Calculated properties

| Formula | Symmetry | Case | Functional | Remark | Result | measured |
|---|---|---|---|---|---|---|
| CGe₅Si₂ | P3m1, trigonal | - | PBEsol | - | a-axis length 3.759 Å; c lattice constant 12.49 Å; density 4.687 g/cc; mean NN distance 2.255 Å | - |
| AgNSr | P4₂/mmc, tetragonal | - | PBE | - | ΔHf -0.24 eV per atom | - |
| CsCl-type RuSi | - | - | LDA | doubtful | N(E) within ~0.2 eV of EF 0.110 states/eV per atom | - |
| Ni | - | (111) in-plane biaxial strain of -1% | PBE | - | volume 10.9 Å³/atom | unstrained Ni (Fm-3m): volume 10.94 Å³/atom (diffraction) |
| wurtzite CuCl | P63mc | - | GW (G0W0 from PBE) | - | calculated minimum direct band gap 1.651 eV | CuCl (F-43m): band gap 3.4 eV (0 K) |
| Co₂Ge₆Ni | P3̄m1, trigonal | in the Co₂NiSi₆ lattice | LDA | - | N(E) within ~0.2 eV of EF 0.220 states/eV per atom | - |
| ordered Ge₁.₅Si₁.₅N₄ | Pm, monoclinic | (100) in-plane biaxial strain of +2.4% | PBE+D3 | - | calculated minimum direct band gap 2.766 eV | - |
| HfTaC2 | P4/mmm | - | r²SCAN | - | N(E) within ~0.2 eV of EF 0.251 states/eV per atom; mean carrier speed at the Fermi energy 8.509 10⁵ m/s; isotropic shear modulus μ (Hill approximation) 222.8 GPa; polycrystalline Young's modulus (Hill) 534.5 GPa; single-crystal elastic constant C11 579.6 GPa; single-crystal elastic constant C12 178.9 GPa | HfTaC2 (alloy, Fm-3m): Young's modulus 523.8 GPa |
| HfPtS₄ | P2/m, monoclinic | (100) in-plane biaxial strain of +2.4% | rev-vdW-DF2 | - | calculated band-gap energy 0.55 eV | - |
| ordered Sn₀.₁₂₅Si₀.₈₇₅C | Cm, monoclinic | - | r²SCAN | - | ΔHf -0.16 eV per atom | - |
| α-CdIn₂Se₄ | - | -1.2% uniaxial deformation along [100] | PBEsol | - | volume 28.2 Å³/atom | - |
| CrFeNi₂ | P4mm, tetragonal | - | MACE-MPA-0 (machine-learned potential) | - | ΔHf 0.03 eV per atom | - |
| ordered W₀.₅Mo₀.₅ | Cmmm, orthorhombic | (010) in-plane biaxial strain of +0.75% | PBE | - | a-axis length 3.191 Å; b-axis lattice constant 4.457 Å; c lattice constant 4.520 Å; density 14.46 g/cc; mean NN distance 2.741 Å; smallest first-neighbour distance of tungsten 2.741 Å | - |
| BrISr | P4/nmm, tetragonal | under 1 GPa pressure | LAK | - | volume 38.1 Å³/atom | - |
| ordered Mg₀.₂₅Zn₀.₇₅S | Pm3̄m, cubic | under 10 GPa pressure | LDA | - | calculated band-gap energy 0.00 eV | Mg0.25Zn0.75S (alloy, P63mc): band gap 3.95 eV (film, 300 K, optical transmission) |
| γ-ZrH | P42/mmc | at 3 GPa | PBE | - | calculated band-gap energy 0.00 eV | - |
| GaO₄V | Cmmm, orthorhombic | - | PET-MAD-S 1.6 (machine-learned potential) | - | lowest optical-branch frequency at the BZ center (negative for an imaginary mode) -380.3 1/cm | - |
| Sc2O2Se | I4/mmm | - | MACE-MPA-0 (machine-learned potential) | - | incompressibility 85 GPa | - |
| NiSbS4 | P2/m | - | PBE | doubtful: it relaxed to a cell whose proportions differ from the given one's by over 8% | N(E) within ~0.2 eV of EF 0.572 states/eV per atom | - |
| Au₃Cu₃Ge₂Li₄ | Cm, monoclinic | (010) in-plane biaxial strain of +3.6% | PBE | - | N(E) within ~0.4 eV of EF 0.313 states/eV per atom; average in-plane stress (tensile positive) 3.782 GPa | - |
| BaO₆SnTi₂ | Fm3̄m, cubic | - | PBE | - | volume 12.7 Å³/atom | - |
| HfS₂ | Pca2₁, orthorhombic | - | PBE | - | calculated minimum direct band gap 1.488 eV | - |
| WSTe | R3m | at 4 GPa | LDA | - | me* 0.37 m_0 | - |
| MoSSe | P3̄m1, trigonal | - | PBE+D3(BJ) | - | isotropic shear modulus μ (Hill approximation) 42.99 GPa; polycrystalline Young's modulus (Hill) 103.8 GPa; single-crystal elastic constant C11 207.3 GPa; single-crystal elastic constant C12 47.16 GPa; single-crystal elastic constant C13 12.35 GPa | - |
| AgAsSe2 | R-3m | - | PET-MAD-S 1.6 (machine-learned potential) | - | volume 21.5 Å³/atom | volume 22.54 Å³/atom (diffraction) |
| CuPt-ordered GaAs₀.₅Sb₀.₅ | R3m, rhombohedral | in the Al₂AsSb lattice | PBEsol | - | lowest optical-branch frequency at the BZ center (negative for an imaginary mode) 48.58 1/cm | - |
| In₂LiRu | Fm3̄m, cubic | (110) in-plane biaxial strain of +1.5% | PBEsol | - | N(E) within ~0.2 eV of EF 0.502 states/eV per atom; mean carrier speed at the Fermi energy 6.354 10⁵ m/s; energy difference ΔE with respect to the unstrained lattice 4.644 meV per atom; average in-plane stress (tensile positive) 2.912 GPa | - |
| ordered CuIn₀.₅Ga₀.₅O₂ | P6̄m2, hexagonal | +1.5% uniaxial deformation along [0001] | SevenNet-l3i5+D3(BJ) (machine-learned potential) | without LO-TO splitting | highest-frequency Γ mode without LO–TO splitting 687 1/cm | - |
| Cd₃NiS₄ | Amm2, orthorhombic | - | PET-OMat-S (machine-learned potential) | - | ΔHf -0.45 eV per atom | - |
| AlGaInN₃ | P6₃mc, hexagonal | - | PET-OMat-S (machine-learned potential) | - | ΔHf -0.56 eV per atom | - |
| Ca2ScVO6 | I4/m | -2% biaxial strain in the (001) plane | PBE | doubtful | mh* (harmonic average over directions) 0.709 m_0 | - |
| GeS | R3m, rhombohedral | - | PBEsol | without LO-TO splitting | highest-frequency Γ mode without LO–TO splitting 160 1/cm | - |